Computed values

When CeCo₃B₂ (No. 191) (+1% biaxial strain parallel to (0001)) is calculated with PET-OMat-S (machine-learned potential), the mean atomic volume is 11.2 A^3/atom. Experiment gives unstrained CeCo3B2 (P6/mmm) a volume of 11.23 Å³/atom (diffraction). We ran HSE on RbNiO₆I (No. 149) and found that its threshold energy for strong absorption (10 per micrometer) is 3.286 eV, its real part of the complex refractive index at 589 nm is 2.114 and its absorption index k at 193 nm is 1.040. We ran PET-MAD-S 1.6 (machine-learned potential) on SrLi₆F₈ (No. 148) (remark: without LO-TO splitting) and found that its ω_max(Γ) is 556 cm^-1. When Sc₃Au₂Zn (No. 123) is calculated with r²SCAN, the formation enthalpy is -0.73 eV per atom. When BiCsSe2 (R-3m) (on the lattice of SmCsSe2) is calculated with r²SCAN, the C33 is 59.40 GPa, the C44 is 22.42 GPa, the Poisson's ratio νH in the Hill approximation is 0.261, the isotropic aggregate VP is 3.132 km/s, the S-wave velocity of the polycrystalline material is 1.782 km/s and the Debye temperature derived from elastic moduli is 180.9 K. We ran HSE on Co₄Pd₅In (No. 123) (remark: doubtful: the cell isn't fully relaxed) and found that its mean atomic volume is 14.6 A^3/atom. We ran GGA-PBEsol on Ni5Sn (Cmmm) and found that its length of lattice vector a is 3.659 angstrom, its cell parameter along the b axis is 10.60 angstrom, its c-axis lattice parameter is 3.630 angstrom, its ρ_calc is 9.723 g/cm3 and its average nearest-neighbour interatomic distance is 2.478 angstrom. When strontium hydride fluoride (No. 129) is calculated with r²SCAN, the formation enthalpy is -2.45 eV per atom. We ran HSE on MoRuGe (P-6m2) and found that its mean atomic volume is 14.3 A^3/atom. When Ga₂Al₂NAs₃ (No. 115) (+0.75% biaxial strain parallel to (001)) is calculated with GGA-PBEsol, the mean atomic volume is 19.6 A^3/atom. We ran AM05 on CdGa₃ (No. 65) (remark: doubtful: it includes the strain energy of another functional's geometry) and found that its formation enthalpy is 0.04 eV per atom. We ran HSE on CsBiCl₆ (No. 166) and found that its calculated energy band gap is 1.88 eV. We ran HSE on MnGe₂SeTe₂ (No. 71) (remark: not the ground state) and found that its maximum local spin moment is 4.501 μ_B. We ran GGA-PBEsol on YGa₂AlN₄ (No. 12) and found that its hole conductivity effective mass (directional harmonic mean) is 0.598 m_0. We ran optPBE-vdW on BaSr₃Cd₄Bi₄S₂ (No. 38) and found that its mean atomic volume is 33.1 A^3/atom. When Li₂Ga₂O₃Te (No. 5) is calculated with RS-DDH, the calculated direct band gap is 3.617 eV. When FeIr₃ (No. 221) (in the unit cell of UIr₃) is calculated with GGA-PBEsol, the magnetic moment per atom is 0.88 Bohr magnetons per atom. When Mg2AsN3 (Cmc21) is calculated with GGA-PBEsol, the calculated direct band gap is 2.755 eV. When PtTe2 (P21/c) is calculated with vdW-DF3-opt2, the electronic DOS in a window of about ±0.2 eV centered on the Fermi energy is 0.432 states/eV per atom. When HfMnPtRh (No. 216) is calculated with GGA-PBEsol, the calculated energy band gap is 0.00 eV. When LuAlO3 (R3m) is calculated with r²SCAN, the formation enthalpy is -3.47 eV per atom. We ran vdW-DF-cx on Pt₃Ge (No. 194) (in the unit cell of Ni₃Ge) and found that its electronic DOS in a window of about ±0.2 eV centered on the Fermi energy is 0.440 states/eV per atom. When Co₇Au (No. 225) is calculated with r²SCAN, the formation enthalpy is 0.12 eV per atom. When Ti₂ZrMoSe₈ (No. 12) (+1.5% biaxial strain parallel to (100)) is calculated with HISS, the maximum local spin moment is 1.958 μ_B. We ran rVV10 on C₁₅H₂₆O₃S (No. 1) (at 1.5 gigapascals) and found that its calculated energy band gap is 4.32 eV. When Mg5S4Te (I-4) is calculated with DFT-LDA, the formation enthalpy is -1.42 eV per atom. When Ca₂BiSbO₆ (No. 148) is calculated with HSE, the threshold energy for strong absorption (10 per micrometer) is 4.258 eV, the spectral reflectance at 589 nm is 11.91 %, the real part of the complex refractive index at 589 nm is 2.054, the absorption index k at 589 nm is 0.000, the real part of the complex refractive index at 193 nm is 2.310 and the absorption index k at 193 nm is 1.052. When In₆GaAs₆Sb (No. 160) (+1.2% biaxial strain parallel to (0001)) is calculated with BEEF-vdW, the E_strain is 2.440 meV atom⁻¹ and the average in-plane stress (tensile positive) is 1.069 GPa. When Sr₂FeTaO₆ (No. 123) (+3% (001) biaxial strain, out-of-plane dimension fixed) is calculated with GGA-PBEsol, the magnetic moment per atom is 0.41 Bohr magnetons per atom. We ran GGA-PBEsol on titanite-type CaSi₂O₅ (No. 15) and found that its bulk modulus B0 is 171 GPa. When CaSi2O5 (C2/c) is measured, the bulk modulus is 178.2 GPa (single crystal, single-crystal X-ray diffraction to 5.9 GPa). When Nb₅Bi (No. 65) is calculated with PET-OMat-S (machine-learned potential), the formation enthalpy is 0.08 eV per atom. When C₂H₆Hg (No. 14) (under +3.38% shear between [001] and [010]) is calculated with DFT-LDA, the calculated direct band gap is 4.084 eV.